Computed values

crystal  space group  case  experimental value  functional  mean atomic volume [Å³ per atom]
ordered ReW0.5Mo0.5O6  P4mm  -0.8% (001) biaxial strain  -  CHGNet 0.3.0 (machine-learned potential)  13.8
WHfO5  I4mm  -  -  PET-MAD-S 1.6 (machine-learned potential)  19.1
PtTiSi  F222  -  -  revPBE  15.5
HfV4C3  P63/mmc  at 7.5 GPa  -  PET-MAD-S 1.6 (machine-learned potential)  10.8
Sn2CuAu  P-3m1  -  -  PBEsol  20.3
SnTiS4  Imma  -4.5% (001) biaxial strain  -  PBE  21.3
Zr2CN  R-3m  +1% (0001) biaxial strain  -  PET-OMat-S (machine-learned potential)  12.8
Ba3RuFeO6  R-3c  -  -  PBE+U  15.7
RuSTe  Cm  -1% (001) biaxial strain  -  SevenNet-l3i5 (machine-learned potential)  20.6
NaLi3C2O6  C2/m  at 8 GPa  -  PBE  8.8
Na2H2SbI  Pm  -  -  PBE  23.9
NbMoPt2  Pm  +2% biaxial strain in the (001) plane  -  PBEsol  15.8
Al6Cu4CoIr  P2/m  under an applied pressure of 4 GPa  -  PBEsol  13.2
Ni  Fm-3m  -  volume 10.94 Å³/atom (diffraction)  PBEsol  10.4
ordered Hf0.5Ti0.5O2  P2/c  uniaxial strain ε = -0.5% along [001]  -  MACE-MPA-0 (machine-learned potential)  11.3
CuAg  P3m1  -2.25% (11-20) biaxial strain  -  PBEsol  14.0